First-principles data

According to DFT-LDA, monoclinic Br1 Mg1 Sb1 Se2 in C2/m has a calculated Eg of 1.40 eV. According to HSE06 hybrid DFT, Fe on the Ga site (next to 1 In, 1 S and 2 Se) in a sheet of ordered In0.25Ga0.75Se0.75S0.25 (site fraction 1/12) has a CBM depth below vacuum of 4.99 eV. According to RS-DDH, Si on the Bi site in orthorhombic Au1 Bi1 K2 in Cmcm (site fraction 1/8) has a calculated width of the largest electronic gap close to EF of 0.849 eV, a calculated E_LUMO − E_HOMO of 0.849 eV, a total spin magnetic moment of the cell of 1 μ_B and a maximum local spin moment of 0.145 μ_B. According to N12, a film with its surfaces parallel to the (11-20) planes of Bi1 Ga4 In1 (roughly 7 Å in thickness, outermost Ga sites occupied by Zn) has a density of states within about 0.2 eV of the Fermi energy of 0.518 states/eV per atom. According to rVV10, an ultrathin sheet of rhombohedral Ga2 I6 Sn1 in R3 (layer count 4) (remark: doubtful) has a me* of 0.30 m₀. At the MN15-L level, Sb substituting for Ge (site 2 of 2) in SnGe3O8 in C2 (1 in 6) shows a total spin magnetic moment of the cell of 1 μ_B and a maximum local spin moment of 0.237 μ_B. According to BEEF-vdW, Ga substituting for Ge in Ba3NiGe2O8 in P-3m1 (1 in 4) has a total spin magnetic moment of the cell of 3.014 μ_B and a maximum local spin moment of 1.618 μ_B. At the r2SCAN meta-GGA level, the (110) cubic Fe1 Li1 Nb1 Sn1 surface in F-43m (film thickness 4.3 Å) shows a γ_surf of 1.34 J/m^2. At the r2SCAN meta-GGA level, a Zr substitutional in body-centered cubic vanadium metal (site fraction 1/32) shows a substitutional energy of 1.03 eV. At the MACE-MPA-0 (machine-learned potential) level, rhombohedral C4 Mo1 Ti3 in R-3m shows a bulk modulus B0 of 295 GPa. At the MACE-MPA-0 (machine-learned potential) level, Ca on the Pt site in trigonal platinum ditelluride in P-3m1 (site fraction 1/18) shows a substitutional energy of -0.67 eV. At the GGA-PBEsol level, a neutral Zn-on-Cr antisite in MnZnCr4S8 in F-43m (28-atom cell) (remark: doubtful: the moment doesn't fit the electron count, so bands are partly filled on this k-mesh) shows a total spin magnetic moment of the cell of 11.08 μ_B and a maximum local spin moment of 3.614 μ_B. According to HISS, the (10-11) trigonal Eu2 O2 S1 surface in P-3m1 (film thickness 5.9 Å) (remark: doubtful) has a CBM depth below vacuum of 1.38 eV. According to HSE06 hybrid DFT, Ti on the Hf site in a sheet of hafnium(IV) sulfide (Ti doping level: 11.1%) has a calculated width of the largest electronic gap close to EF of 1.927 eV and a calculated E_LUMO − E_HOMO of 1.927 eV. At the HSE06 hybrid DFT level, the (11-20) hexagonal Co1 Cs1 F3 surface in P63/mmc (film thickness 9.3 Å) shows a net spin moment of 0.60 μB/atom. According to GGA-PBEsol, the (001) cubic polonium surface in Pm-3m (film thickness 9.9 Å) has a γ_surf of 0.24 J/m^2. At the HISS level, an ultrathin sheet of Bi1 Sb1 Sn1 Te4 shows an ionisation energy of 5.36 eV. At the rVV10 level, Li on the Ag site in monoclinic Ag1 C1 N1 O1 in P21/m (site fraction 1/8) shows a calculated width of the largest electronic gap close to EF of 2.838 eV and a calculated E_LUMO − E_HOMO of 2.838 eV. At the r2SCAN meta-GGA level, O substituting for N (site 3 of 5) in Nb5V3C3N5 in P3m1 (20% O) shows a density of states within about 0.4 eV of the Fermi energy of 0.377 states/eV per atom. According to HISS, the (100) orthorhombic As1 Ga2 In1 Sb2 surface in Imm2 (film thickness 8.6 Å) has a calculated minimum direct band gap of 1.642 eV. According to r2SCAN meta-GGA, Sc substituting for La in LaAu5 in P6/mmm (1 in 6) has a density of states within about 0.4 eV of the Fermi energy of 0.497 states/eV per atom. At the HISS level, the (11-20) trigonal Cs1 F6 Fe1 Ga1 surface in P312 (film thickness 5.4 Å) (remark: doubtful: it includes the strain energy of another functional's geometry) shows a γ_surf of 0.31 J/m^2. According to DFT-LDA, S on the C site in vanadium aluminium carbide MAX phase (site fraction 1/8) has a density of states within about 0.4 eV of the Fermi energy of 0.606 states/eV per atom. At the r2SCAN meta-GGA level, the (110) pyrite-type zinc dioxide surface (film thickness 8.6 Å) shows a CBM depth below vacuum of 3.83 eV. At the r2SCAN meta-GGA level, a neutral Ta antisite on the Co site in cubic Co1 Ru1 Ta1 Zn1 in F-43m (32-atom host supercell, chemical potentials taken from the elemental phases) shows an E_form of 2.04 eV. Experimentally, undoped InS (Pnnm) has a band gap of 1.9 eV (single crystal, 300 K, optical measurements). According to r2SCAN meta-GGA, Pt on the In site in orthorhombic indium(II) sulfide (site fraction 1/16) (remark: doubtful) has a calculated width of the largest electronic gap close to EF of 0.715 eV and a calculated E_LUMO − E_HOMO of 0.000 eV. According to GGA-PBEsol, the (010) monoclinic ordered Sn0.5Ge0.5Te surface in Cm (film thickness 4.3 Å) has a γ_surf of 0.27 J/m^2. According to HSE06 hybrid DFT, N on the S site (site 5 of 8) in trigonal ordered Mg0.375Zn0.625S in P3m1 (site fraction 1/24) (remark: doubtful: the run may have ended in a false, metastable or unconverged electronic or spin state) has a calculated width of the largest electronic gap close to EF of 3.195 eV, a calculated E_LUMO − E_HOMO of 0.000 eV, a total spin magnetic moment of the cell of 0.014 μ_B and a maximum local spin moment of 0.225 μ_B. According to HSE06 hybrid DFT, the (100) monoclinic Hf1 Se2 Sn1 Te2 surface in C2/m (film thickness 6.2 Å) (remark: doubtful: it includes the strain energy of another functional's geometry) has a γ_surf of -0.06 J/m^2. According to MGGAC, Ba2TiSnO6 in Fm-3m has a calculated width of the largest electronic gap close to EF of 3.717 eV and a calculated E_LUMO − E_HOMO of 3.717 eV. At the GGA-PBEsol level, V3AlN in Cmcm shows a crystal density of 5.469 g/cm^3, a mean nearest-neighbour distance of 2.087 Å, an a-axis length of 2.867 Å, a unit-cell parameter b of 10.34 Å, a unit-cell parameter c of 7.941 Å and a mean Al–neighbor distance (8 nearest neighbors) of 2.614 Å. According to r2SCAN meta-GGA, orthorhombic Ni1 P1 Ti1 in Pnma has an a-axis length of 6.040 Å, a unit-cell parameter b of 3.554 Å, a unit-cell parameter c of 6.880 Å, a crystal density of 6.186 g/cm^3, a mean nearest-neighbour distance of 2.340 Å and a shortest interatomic distance of 2.246 Å.